| Formula | Space group | Case | Method | Remark | Result | measured |
|---|---|---|---|---|---|---|
| HfZrNi2Si2Ge2 | #6 | m/n superlattice, m = 2, n = 2 | MACE-MPA-0 (machine-learned potential) | - | ΔE_f -0.61 eV/atom | - |
| CrMnAsP | #4 | m/n superlattice, m = 2, n = 2 | HSE06 | doubtful: it relaxed to a cell whose proportions differ from the given one's by over 8% | density of states within about 0.4 eV of the Fermi energy 0.237 states/eV per atom; DOS spin polarization near E_F 61.96 %; largest local spin magnetic moment μ_spin 4.082 Bohr magnetons | - |
| ScPtPdZn | I-4m2 | - | BEEF-vdW | - | ΔE_f -0.87 eV/atom | - |
| Ni3Pd3Sn2 | #11 | m/n superlattice, m = 2, n = 2 | r2SCAN | - | avg. distance from Ni to its 12 NNs 2.693 Å; avg. distance from Pd to its 12 NNs 2.785 Å | - |
| HfTiC | #166 | m/n superlattice, m = 2, n = 2 | r2SCAN | - | mass density 8.814 g/cm^3; nearest-neighbor distance averaged over all atoms 2.168 Å; lattice constant a 6.346 Å; unit cell dimension c 30.90 Å; avg. distance from Ti to its 3 NNs 2.126 Å; avg. distance from Hf to its 3 NNs 2.244 Å | - |
| PtNiGe | P4/nmm | - | r2SCAN | - | mass density 13.30 g/cm^3; nearest-neighbor distance averaged over all atoms 2.392 Å; lattice constant a 3.641 Å; unit cell dimension c 6.150 Å; avg. distance from Pt to its 13 NNs 2.844 Å | - |
| Te2As2S | - | two-dimensional crystal, bilayer, 0° twist, Te atop As | r²SCAN+rVV10 | - | ionization potential (IP) 4.93 eV | - |
| VMoWSi3C6 | #156 | m/n superlattice, m = 1, n = 1 | PET-MAD-S 1.6 (machine-learned potential) | - | G_VRH 99.52 GPa; isotropic Young's modulus in the Voigt–Reuss–Hill (VRH) scheme 259.1 GPa; C11 365.6 GPa; C12 124.3 GPa; C13 132.2 GPa; C33 460.6 GPa | - |
| Nb2Se3 | P21/m | - | HSE06 | - | theoretical bandgap energy 0.00 eV | band gap = 0 eV (a metal, no gap) |
| Mn4FeCoGe2 | #115 | m/n superlattice, m = 1, n = 1 | PBEsol | doubtful | ΔE_f -0.19 eV/atom | - |
| RbCsKCu3P2 | R-3m | 2 + 2 superlattice | r2SCAN | - | hole effective mass (harmonic mean over directions) 1.161 mₑ | - |
| AgCuAuInBi2 | #25 | m/n superlattice, m = 1, n = 1 | PET-OMat-S (machine-learned potential) | - | bulk modulus B_0 60 GPa | - |